First-principles data

Q: What does PBEsol give for the gallium aluminum sulfide GaAlS3 [#9] (-0.75% biaxial strain parallel to (001))?
A: The conduction-band effective mass is 0.29 m₀.

Task: estimate the revTPSS result for the copper palladium antimonide Cu3Pd3Sb2 [#119] (remark: doubtful: it includes the strain energy of another functional's geometry).
Answer: formation energy from the elements -0.3 eV atom⁻¹

Task: estimate the PBE result for YNb3C3 [P-6m2] (+3% biaxial strain in the (0001) plane).
Answer: DOS within ~0.2 eV of E_F 1.097 states/eV per atom, E_strained − E_unstrained 11.16 meV atom⁻¹ and average of the two in-plane principal stresses (tension taken as positive) 1.716 GPa

Task: estimate the LDA result for RuPtCu2Al8 [C222].
Answer: cell volume per atom 15 Å³/atom

Task: estimate the r2SCAN result for InAl2Sb3 [P3m1].
Answer: cell volume per atom 31 Å³/atom

Task: estimate the PBEsol result for bcc indium metal.
Answer: DOS within ~0.2 eV of E_F 0.472 states/eV per atom, C11 42.11 GPa, C12 44.89 GPa and C44 10.53 GPa

Q: What does WC give for the zirconium chromium nitride ZrCrN2 [#164] (remark: not the ground state)?
A: The magnetic moment is 0.6 μ_B/atom.

Task: estimate the PBEsol result for the strontium titanium niobium oxide Sr2TiNbO6 [#123] (remark: doubtful: it includes the strain energy of another functional's geometry).
Answer: formation energy from the elements -3.1 eV atom⁻¹

Task: estimate the LDA result for CdHgSeTe [R3m].
Answer: wavenumber of the lowest-lying optical phonon at the Brillouin zone centre (negative if imaginary) 24.38 cm^-1

Q: What does optB88-vdW give for tetragonal PbTiO3 [P4mm] (+2% biaxial strain in the (110) plane)?
A: The calculated E_g is 1.8 eV.

Q: What does PBE give for a two-dimensional structure of boron nitride (uniaxial Δa/a_0 = +1.2%, with a the shortest lattice vector)?
A: The electron affinity (EA) is 1.2 eV.

Q: What does PET-OMAD-S (machine-learned potential) give for In2NP [#115]?
A: The cell volume per atom is 20 Å³/atom.

Q: What does PBE give for the yttrium cobalt silicide YCo4Si [#187]?
A: The DOS within ~0.2 eV of E_F is 1.164 states/eV per atom, the near-E_F spin polarization is -62.75 % and the maximum atom-resolved spin moment is 1.492 μB.
When YCo4Si (hexagonal CaCu5-type, P6/mmm) is measured, the ordered moment is 0.56 μB (for Co, 5 K, powder neutron diffraction).

Task: estimate the PBEsol result for HfZr intermetallic [#187].
Answer: a 3.171 Å, length of lattice vector c 5.069 Å, volumetric mass density 10.15 g/cm3, average nearest-neighbour interatomic distance 3.127 Å, minimum distance from Hf to its nearest neighbors 3.127 Å and largest Hf–ligand distance in the first coordination shell 3.171 Å

Q: What does PET-MAD-S 1.6 (machine-learned potential) give for the yttrium palladium silicide YPd2Si2 [#139]?
A: The wavenumber of the lowest-lying optical phonon at the Brillouin zone centre (negative if imaginary) is 106.1 cm^-1.

Q: What does MS2 give for In2GaP3 [P3m1] (remark: doubtful: it includes the strain energy of another functional's geometry)?
A: The formation energy from the elements is -0.3 eV atom⁻¹.

Task: estimate the PBEsol result for Tl2Ga2SbBi3 [#6].
Answer: minimum distance from Ga to its nearest neighbors 2.809 Å and largest Ga–ligand distance in the first coordination shell 3.035 Å

Q: What does PBE give for GaAl2AsSb2 [#156] (-0.75% biaxial strain parallel to (0001)) (remark: doubtful: the gap is so narrow that the bands may be crossed or inverted)?
A: The calculated E_g is 0.1 eV.

Q: What does MACE-MPA-0 (machine-learned potential) give for the barium titanium manganese antimonide Ba2TiMnSb4 [#119]?
A: The cell volume per atom is 31 Å³/atom.

Task: estimate the LDA result for rock-salt ZnO [Fm-3m].
Answer: cell volume per atom 9 Å³/atom
When ZnO (P63mc) is measured, the volume is 11.90 Å³/atom (293 K, diffraction).

Q: What does SevenNet-l3i5+D3(BJ) (machine-learned potential) give for MgZn5O6 [P31m] (-0.75% biaxial strain in the (0001) plane)?
A: The cell volume per atom is 12 Å³/atom.

Task: estimate the MS2 result for rock-salt KCl [Fm-3m] (-3.6% biaxial strain in the (001) plane).
Answer: calculated E_g 5.9 eV
In the lab, unstrained KCl (NaCl structure, Fm-3m) shows a band gap of 8.5 eV (approximate value).

Q: What does PBE0 give for ScZnInO4 [R3m] (-1.6% uniaxial strain along [11-20])?
A: The calculated min. direct gap is 4.197 eV.

Q: What does PBE give for the vanadium molybdenum selenide VMoSe4 [#11]?
A: The DOS within ~0.4 eV of E_F is 0.434 states/eV per atom, the near-E_F spin polarization is 9.53 % and the maximum atom-resolved spin moment is 0.899 μB.

Task: estimate the HSE06@PBE result for a two-dimensional structure of gallium monoselenide (in-plane uniaxial ε = +3%, ⊥ shortest lattice translation).
Answer: calculated min. direct gap 2.374 eV

Task: estimate the MACE-MPA-0 (machine-learned potential) result for the magnesium beryllium oxide MgBe3O4 [#156].
Answer: C44 50.46 GPa

Q: What does PBEsol give for Ag2NiSn intermetallic [#59] (external pressure of 10 GPa)?
A: The largest Ni–ligand distance in the first coordination shell is 2.868 Å and the dilatation ΔV/V is -6.548 %.

Task: estimate the r2SCAN result for cubic disilver oxide [#224] (remark: doubtful: the gap is so narrow that the bands may be inverted).
Answer: conduction-band effective mass 0.52 m₀
Measurements on Ag2O (Pn-3m) find an electron mass of 0.7 m_e.

Task: estimate the vdW-DF-C09 result for LaTiO2Se [#123] (remark: doubtful: it includes the strain energy of another functional's geometry).
Answer: formation energy from the elements -2.5 eV atom⁻¹

Q: What does PBE+D3 give for indium(II) sulfide [#194]?
A: The calculated min. direct gap is 0.782 eV.
When InS (β, orthorhombic) is measured, the smallest direct gap is 2.58 eV.

Task: estimate the GFN1-xTB (tight binding) result for Ga5P3As2 [#160] (uniaxial strain ∥ [0001]: -0.5%).
Answer: E_strained − E_unstrained 0.205 meV atom⁻¹ and axial stress under uniaxial loading (tensile positive) -0.567 GPa

Q: What does PBEsol give for AlSc2N3 [P-3m1]?
A: The bulk modulus B is 225 GPa.